DFT results

Fe2Co2N (P4/mmm), at a pressure of 2.5 GPa by GGA-PBE => magnetic moment 1.58 μB/atom
HfCo4Al8 (I4/mmm), +3% biaxial strain in the (110) plane by GGA-PBEsol => density of states within about 0.4 eV of the Fermi level 0.623 states/eV per atom, energy relative to the unstrained cell 21.43 meV/atom, mean in-plane stress, positive in tension 8.186 GPa
tetragonal CrB (I41/amd) by vdW-DF-C09 => calculated band gap 0.00 eV [experiment: CrB (orthorhombic, Bf type, Cmcm): band gap = 0 eV (metallic, no gap)]
InGaP2 (P3m1) by DFT-LDA => calculated smallest direct gap 0.631 eV [experiment: Ga0.5In0.5P (alloy, F-43m): band gap = 1.9 eV (298 K, direct, random alloy (disordered Ga/In))]
ZrMo3N4 (P-3m1), P3m1 chemical order, 12% hetero-pairs by r2SCAN meta-GGA => lattice constant a 2.900 Å, lattice constant c 11.52 Å, density 8.614 g/cm³, mean distance to the nearest neighbour 2.186 Å
InSbSeTe2, atomically thin sheet, biaxially strained in plane by +3% by PET-MAD-S 1.6+D3(BJ) (machine-learned potential) (remark: without LO-TO splitting) => highest zone-center phonon 174 cm-1
Fe9Si4C2 (I-42m) by GGA-PBE => lattice constant a 8.375 Å, lattice constant c 4.319 Å
Ge4SSe3 (Pm), at a pressure of 4 GPa by HSE06 hybrid DFT => calculated smallest direct gap 1.347 eV
HfZrCl4F4 (P2) by PBE+D3(BJ) => density 3.600 g/cm³, mean distance to the nearest neighbour 2.142 Å, lattice constant a 5.677 Å, lattice constant b 7.036 Å, lattice constant c 5.737 Å, β of the conventional cell 101.2 °
GeBi2Se2Te2 (Imm2) by GGA-PBEsol => volume 31.3 Å³/atom
CrOF, atomically thin sheet by r2SCAN meta-GGA => hole mass (harmonic mean over directions) 0.988 m_e, largest spin moment on one atom 2.432 μB
NaAlSi (P4/nmm), +0.75% [001] uniaxial strain by PET-MAD-S 1.6 (machine-learned potential) (remark: without LO-TO splitting) => highest zone-center phonon 399 cm-1
HfSi3C2Ge2 (P3m1) by TPSS => density of states within about 0.2 eV of the Fermi level 0.338 states/eV per atom
NaLa2FeO6 (R-3) by DFT-LDA => magnetic moment 0.30 μB/atom
W2MoGe2Si4 (Cm) by PET-OMAD-S (machine-learned potential) => volume 13.9 Å³/atom
S phase (MgCuAl2), [100]–[010] shear strain: +1.5% by PET-OMAD-S (machine-learned potential) => energy relative to the unstrained cell 0.381 meV/atom, shear stress 0.517 GPa
Al8P3As5 (Pm), -3.6% [001] uniaxial strain by GGA-PBEsol => calculated smallest direct gap 1.054 eV
In4GaSb5 (Imm2) by PET-OMAD-S (machine-learned potential) => volume 33.3 Å³/atom
rutile GeO2 (P42/mnm), -2% uniaxial strain along [100] by GGA-PBEsol (remark: without LO-TO splitting) => highest zone-center phonon 824 cm-1 [experiment: unstrained GeO2 (rutile, P42/mnm): highest zone-centre phonon = 870 cm⁻¹ (single crystal, B2g, Raman)]
CoPtPdNi (Pm), (001) in-plane biaxial strain of +0.5% by GGA-PBEsol => density of states within about 0.2 eV of the Fermi level 1.264 states/eV per atom, spin polarisation near the Fermi level -63.85 %, largest spin moment on one atom 1.905 μB, energy relative to the unstrained cell 0.555 meV/atom, mean in-plane stress, positive in tension 1.390 GPa
K2TaSbO6 (P4/mmm) by GGA-PBEsol => density 6.271 g/cm³, mean distance to the nearest neighbour 2.153 Å, lattice constant a 3.988 Å, lattice constant c 7.940 Å, mean distance from the Sb site to its 6 nearest neighbours 1.992 Å
GaAs, uniaxial strain ∥ [001]: -3%, transverse dimensions constant by GGA-PBE (remark: without LO-TO splitting) => highest zone-center phonon 267 cm-1 [experiment: unstrained GaAs (F-43m): highest zone-centre phonon = 268.2 cm⁻¹ (far-infrared ellipsometry)]
CaSnO3 (R3m), at a pressure of 4 GPa by HSE06@PBE => calculated band gap 3.96 eV [experiment: CaSnO3 (Pnma) at ambient pressure: optical gap = 4.44 eV (at an unstated temperature)]
HgHfNSb (P3m1) by GGA-PBE => density 8.374 g/cm³, mean distance to the nearest neighbour 2.293 Å